HfZr2TiO8 (space group C222), +3% shear strain between [010] and [100] by rev-vdW-DF2 → E_strained − E_unstrained 0.903 meV per atom, σ_shear 0.780 GPa
CsCl-type cesium auride, at 2 GPa by PBE → volume per atom 36.6 A^3/atom [lab value: CsAu (Pm-3m) at ambient pressure: volume = 38.60 Å³/atom (293 K, diffraction)]
SiGe5N8 (space group I-4, #82), -1% biaxial strain in the (001) plane by HSE06@PBE → theoretical band-gap energy 3.54 eV
zinc silicon nitride (ZnSiN2) (space group P3m1, #156), +3% biaxial strain in the (11-20) plane, other dimensions held by rVV10 → theoretical minimum vertical band gap 0.303 eV
Ba3SrTa2O9 (space group P-3m1, #164) by HSE06@PBE → theoretical minimum vertical band gap 5.323 eV
CaHfS3 (space group P3m1) by GW (G0W0 from PBE) → theoretical band-gap energy 2.20 eV
CsErSe4 (space group P4/nbm, #125), +1.6% uniaxial strain along [001] by SevenNet-l3i5 (machine-learned potential) (remark: not the ground state) → E_strained − E_unstrained 0.886 meV per atom, uniaxial tensile stress (negative in compression) 0.588 GPa
In2F (space group P-3m1, #164) by PBE → volume per atom 21.9 A^3/atom
Mo2Se3Te (space group P3m1, #156), -0.8% biaxial strain in the (0001) plane by PBE+D3(BJ) (remark: without LO-TO splitting) → top zone-centre optical mode 345 1/cm
Sc3BN4 (space group Pm, #6), at 6 GPa by PBEsol → hole conductivity effective mass (directional harmonic mean) 0.985 m₀
La2BiAlO6 (space group Fm-3m) by MACE-MPA-0 (machine-learned potential) (remark: without LO-TO splitting) → top zone-centre optical mode 750 1/cm
Al2PAs (space group Pmn21, #31), +1.6% biaxial strain in the (001) plane by PET-OMAD-S (machine-learned potential) → E_strained − E_unstrained 5.536 meV per atom, avg. in-plane stress (+ = tension) 2.508 GPa
SrTi2SnS6 (space group P4/mmm, #123), at 4 GPa by MS2 → electronic density of states near the Fermi level (within about 0.2 eV) 0.208 states/eV per atom
AgCu2Au (space group P3m1, #156), +2.4% biaxial strain in the (10-10) plane by LDA → theoretical band-gap energy 0.00 eV
HfPtS2Te2 (space group Pm, #6), -2% biaxial strain in the (001) plane by PBE → electronic density of states near the Fermi level (within about 0.2 eV) 0.211 states/eV per atom
Y3ReB7 (space group Cmcm, #63), -0.8% biaxial strain in the (001) plane by PBEsol → volume per atom 11.5 A^3/atom [lab value: unstrained Y3ReB7 (Cmcm): volume = 11.86 Å³/atom (diffraction)]
MoAg (space group P4/mmm, #123) by r2SCAN+rVV10 → electronic density of states near the Fermi level (within about 0.2 eV) 0.666 states/eV per atom, mean Fermi velocity ⟨vF⟩ 6.143 10⁵ m/s
strontium aluminum tantalate (Sr2AlTaO6) (space group P4/mmm, #123) by HSE06@PBE → theoretical minimum vertical band gap 3.548 eV
AuSn3 (space group Pm-3m, #221) by PBE → Drude plasma energy ħω_p averaged over directions 7.757 eV, ⟨ρλ⟩ (orientational average) 9.749 10⁻¹⁶ Ω m², isotropic Poisson ratio (VRH) 0.459
lead zirconate (PbZrO3) (space group Amm2, #38), +2.25% shear strain between [001] and [010] by PBE → nearest-neighbor distance averaged over all atoms 2.111 Å, shortest Pb–neighbor distance in the first coordination shell 2.384 Å, longest Pb bond length in the first coordination shell 2.699 Å
Sr2BN2Br (space group R-3m), -1% biaxial strain in the (0001) plane by PBEsol → εs 7.7
ZrGeSi2O8 (space group C2, #5), -4.5% biaxial strain in the (100) plane by PW91 (remark: doubtful) → hole conductivity effective mass (directional harmonic mean) 3.024 m₀
K3TeF (space group Pm-3m), +2.4% biaxial strain in the (001) plane, other dimensions held by HSE06@PBE → theoretical band-gap energy 3.11 eV
InGa4AlP6 (space group R3), +1% biaxial strain in the (0001) plane by LDA → theoretical minimum vertical band gap 1.018 eV